At the DD-PBE0 level, Ag<sub>2</sub>CdSiS<sub>4</sub> in Pmn2<sub>1</sub> (+2.4% (010) biaxial strain, out-of-plane dimension fixed) shows a calculated band gap of 2.2 eV. Measurements on unstrained Ag2CdSiS4 (Pmn21) find a band gap of 2.56 eV (powder, diffuse reflectance).
According to CAM-B3LYP, ZnS in P6<sub>3</sub>mc (uniaxial strain ∥ [1-100]: -0.5%) has a calculated band gap of 6.0 eV. When unstrained ZnS (phase not stated) is measured, the band gap is 3.68 eV (300 K).
At the SCAN+rVV10 level, Lu<sub>2</sub>Sc<sub>2</sub>S<sub>4</sub>Br<sub>3</sub>Cl in Fmm2 (remark: doubtful: the cell isn't fully relaxed) shows a calculated band gap of 2.5 eV.
At the PBEsol+DMFT level, NbZr<sub>3</sub>C<sub>4</sub> in Pmmm shows a calculated band gap of 0.0 eV.